First-principles data

| Crystal | Symmetry | Case | Functional | Remark | Result | observed |
|---|---|---|---|---|---|---|
| ordered Si₀.₅Ge₀.₁₂₅Sn₀.₃₇₅ | Pmm2, no. 25 | - | DFT-HSE06 | - | computed E_gap 0.36 eV | - |
| LaLuCu2O2Se2 | P4mm | -2.4% uniaxial strain along [100], other dimensions held | DFT-PBEsol | without LO-TO splitting | top zone-centre optical mode 510 cm^-1 | - |
| baddeleyite-type LuOF | - | - | r2SCAN+D4 | - | V/N 13.2 Å^3/atom | - |
| Mg2Si | Fm-3m | +1% biaxial strain in the (111) plane | SevenNet-0+D3(BJ) (machine-learned potential) | - | V/N 20.9 Å^3/atom | unstrained Mg2Si (Fm-3m): volume 21.22 Å³/atom (diffraction) |
| Sc2CuAl3 | Cm | - | rev-vdW-DF2 | - | V/N 17.7 Å^3/atom | - |
| BaPbF₂Br₂ | P4mm, no. 99 | - | MS1 | - | electron effective mass m* 0.44 m0 | - |
| MoWCo6 | Cmmm | - | PBEsol+SOC | - | net magnetization 0.40 μ_B/atom | - |
| ordered Cd₀.₅Hg₀.₅Se₀.₅Te₀.₅ | Pm, no. 6 | -0.8% uniaxial strain along [001] | DFT-r2SCAN | - | maximum first-shell Se–neighbour separation r_max 2.725 Å; mean strain normal to the load axis 0.283 % | - |